We ran HSE06 on Cu2ZnSiS2Se2 in Fmm2 (at 2 GPa) (remark: without LO-TO splitting) and found that its highest zone-center phonon frequency is 488 cm⁻¹.

We ran HSE06 on Ca4H6BrCl in C2/m ((010) plane strained biaxially by -0.75%) and found that its theoretical smallest direct gap is 2.767 eV.

We ran BLYP on HfSeH2 in R3m (-2.25% biaxial strain in the (0001) plane) and found that its volume is 12.2 Å³ per atom.

We ran rVV10 on Ta5W3N8 in C2/m and found that its density of states within about 0.4 eV of the Fermi level is 0.363 states/eV per atom.

When ordered Mg0.5Hg0.5S in R3m is calculated with PBEsol (remark: doubtful), the mean electronic relative permittivity is 6.986, the mean lattice thermal conductivity at 300 K is 3.677 W/(m K), the lattice thermal conductivity across the c axis at 300 K is 4.493 W/(m K), the lattice thermal conductivity along the c axis at 300 K is 2.046 W/(m K), the mean lattice thermal conductivity at 300 K with a single isotope of each element is 3.727 W/(m K) and the long-wavelength refractive index (mean over directions) is 2.643.

We ran PET-OMAD-S+D3(BJ) (machine-learned potential) on ordered GaTe0.5Se0.5 in P-6m2 (-1.2% [11-20] uniaxial strain) and found that its energy relative to the unstrained cell is 0.873 meV/atom and its uniaxial stress, positive in tension is -0.930 GPa.

When 15R-zinc sulfide in R3m ((0001) plane strained biaxially by +1.5%) is calculated with LDA (remark: doubtful: a label or description may not fit the structure that was computed), the theoretical band gap is 1.88 eV. When unstrained ZnS (β, F-43m) is measured, the band gap is 3.54 eV (300 K).

When ordered Cd0.6Zn0.4S0.8Te0.2 in R3m is calculated with mBJ, the theoretical smallest direct gap is 1.617 eV.

When TaVMo2 in C2/m is calculated with r2SCAN, the formation energy is -0.08 eV per atom.

We ran Stillinger-Weber (force field) on Cd4Zn2SeS3Te2 in C2 (-4.5% biaxial strain in the (001) plane) and found that its volume is 25.0 Å³ per atom.

When TaIrSi in F-43m is calculated with BEEF-vdW, the bulk modulus is 210 GPa.

When Ti2AgAu5 in Cmmm is calculated with HSE06 (remark: doubtful: the cell and its end members may not have kept one structure), the energy of mixing from TiAu3 and TiAg3 in the I4/mmm structure is -24.60 meV/atom.

We ran PET-MAD-S 1.6 (machine-learned potential) on NaGaAs in C2/m (shear strain of +3.38% between the [001] and [010] directions) (remark: without LO-TO splitting) and found that its highest zone-center phonon frequency is 261 cm⁻¹.

When HgZn3SeTe3 in R3m is calculated with r2SCAN, the lattice constant a is 4.321 Å, the lattice constant c is 42.59 Å, the density is 6.212 g/cm³, the mean distance to the nearest neighbour is 2.604 Å, the shortest distance from Zn to its first shell of neighbours is 2.453 Å and the longest distance from Zn to its first shell of neighbours is 2.650 Å.

We ran LDA on Ti3ZnC in P63/mmc and found that its density of states within about 0.2 eV of the Fermi level is 0.757 states/eV per atom.

When delafossite CuAlO2 in R-3m is calculated with r2SCAN, the volume is 9.9 Å³ per atom. When it is measured, the volume is 10.04 Å³/atom (diffraction).

When potassium tin tribromide (KSnBr3) in R3c is calculated with PET-OMat-S (machine-learned potential), the bulk modulus is 5 GPa.

When Hf2PtSe6 in P-3m1 is calculated with rVV10, the lowest optical phonon at the zone centre (negative if imaginary) is 19.46 cm⁻¹.

When In3GaAl3P7 in R3m is calculated with r2SCAN, the mean electron effective mass is 0.18 electron masses.

When Ca2LaNbO6 in R3 ((0001) plane strained biaxially by -2%) is calculated with r2SCAN+rVV10, the energy relative to the unstrained cell is 9.242 meV/atom and the mean in-plane stress, positive in tension is -5.234 GPa.

We ran r2SCAN on Mg3InGaO6 in R3m (remark: without LO-TO splitting) and found that its highest zone-center phonon frequency is 699 cm⁻¹.

When BeZn3Te4 in Pm is calculated with r2SCAN, the theoretical band gap is 2.12 eV.

We ran PBEsol on ScAgZnSn in Pmmm and found that its formation energy is -0.38 eV per atom.

When Sr2AgZn in Fm-3m is calculated with r2SCAN, the electron-phonon coupling constant λ is 0.501 and the electrons' mean free path at 300 K is 5.756 nm.

We ran r2SCAN on BaHfN2 in P4/nmm (remark: without LO-TO splitting) and found that its highest zone-center phonon frequency is 717 cm⁻¹.

We ran PBEsol on TiAs in P-6m2 (remark: without LO-TO splitting) and found that its highest zone-center phonon frequency is 282 cm⁻¹.

When K3Cd2Cl7 in I4/mmm is calculated with PBEsol, the mean electronic relative permittivity is 3.026, the long-wavelength refractive index (mean over directions) is 1.740 and the birefringence (extraordinary less ordinary index) is -0.026.

We ran LDA on K3SeO4H in P-43m and found that its hole mass (harmonic mean over directions) is 2.237 m_e, its shear modulus (Hill average) is 15.81 GPa, its Young's modulus (Hill average) is 41.15 GPa, its elastic constant C11 is 49.52 GPa and its elastic constant C12 is 26.99 GPa.

When ZrRhPdCu in Pmmm is calculated with HSE06, the density of states within about 0.2 eV of the Fermi level is 0.168 states/eV per atom and the mean Fermi velocity is 4.801 10⁵ m/s.

When Ti3AuZn2 in P4mm is calculated with HSE06, the volume is 16.0 Å³ per atom.

When Ga4AsSb3 in Pmm2 is calculated with HSE06, the theoretical band gap is 0.59 eV. As measured, GaAs0.25Sb0.75 (alloy, F-43m) has a band gap of 0.68 eV (polycrystal, 300 K, optical).

When La4SnP in P4/mmm is calculated with PBEsol, the volume is 31.5 Å³ per atom.